Q: What does DFT-PBEsol give for CaMg2Bi2 [P-3m1] (+0.5% biaxial strain in the (0001) plane)?
A: The lattice parameter a is 4.757 angstrom, the c-axis lattice parameter is 7.572 angstrom, the volumetric mass density is 5.669 g/cm3, the mean NN distance is 2.997 angstrom, the minimum first-shell coordination distance d_min of Mg is 2.926 angstrom and the maximum distance from Mg to its first-shell neighbors is 2.971 angstrom.
When unstrained CaMg2Bi2 (Al2CaSi2 type, P-3m1) is measured, the density is 5.8 g/cm³ (direct density measurement). When unstrained CaMg2Bi2 (CaAl2Si2 type, trigonal, P-3m1) is measured, a = 4.733, c = 7.678 Å (300 K, neutron powder diffraction).

Q: What does DFT-PBEsol give for Al2CoIr [P4/mmm, no. 123] (remark: without LO-TO splitting)?
A: The top zone-centre optical mode is 450 cm-1.

Q: What does MACE-MPA-0 (machine-learned potential) give for GeSc2Se2Te2 [Imm2, no. 44] (under 4 GPa)?
A: The average volume per atom is 25 Å³/atom.

Task: estimate the DFT-PBE result for a 2D sheet of Al2SeS (biaxial in-plane strain ε = +1%).
Answer: lowest ω_opt(Γ) (< 0 if imaginary) 73.14 cm-1

Task: estimate the DFT-PBE result for Ti3NbO8 [P2/m] (remark: doubtful).
Answer: density of states N(E) averaged over approximately E_F ± 0.4 eV 0.335 states/eV per atom

Q: What does rVV10 give for MoSnSe4 [Pmma, no. 51] (under 2 GPa) (remark: doubtful)?
A: The density of states N(E) averaged over approximately E_F ± 0.4 eV is 0.412 states/eV per atom.

Task: estimate the r2SCAN+D3(BJ) result for In2AgLiSe4 [I-4, no. 82].
Answer: average volume per atom 27 Å³/atom

Q: What does DFT-HSE06 give for cubic magnesium germanide?
A: The calculated electronic band gap is 0.5 eV.
When Mg2Ge (Fm-3m) is measured, the band gap is 0.74 eV (extrapolated to 0 K).